Neutral N_{i} in trigonal Al5N6Sc in P3m1 (48 atoms per supercell, pure elements as reference) was studied in MACE-MPA-0 (machine-learned potential), where its formation energy equals 2.6 eV.
The (101) surface of Rb2TeO2F4 in I4/m (10.2 Å film) was studied in PBEsol, where its calculated E_gap equals 3.4 eV.
Within BLYP, a (100)-oriented monoclinic MgSn2 surface in C2/m (film thickness 9.5 Å) is found to have a work function Φ of 3.8 eV.
monoclinic GaIn2N6Sc3 in Pm was studied in r2SCAN, where its calculated largest energy gap near the Fermi level equals 1.297 eV and its calculated energy gap between occupied and unoccupied states equals 1.297 eV.
Within r2SCAN, rhombohedral ordered Cd0.625Zn0.375S0.125Se0.875 in R3m is found to have a cell parameter a of 4.177 Å and a unit cell dimension c of 82.73 Å.
L21 Co2FeSi was studied in PBEsol, where its magnetic moment equals 1.3 μB/atom. In experiments on it, the saturation moment per atom is 1.482 μB (powder, 4.2 K, SQUID magnetometry).
A neutral Pd vacancy in Pt2PdZn4 in I4/mmm (28-atom cell, from the pure elements) was studied in PET-OMAD-S (machine-learned potential), where its formation energy equals 1.0 eV.
Li substituting for Rh in Ti2Rh in I4/mmm (1 in 9) was studied in SG4, where its substitutional energy equals 2.3 eV.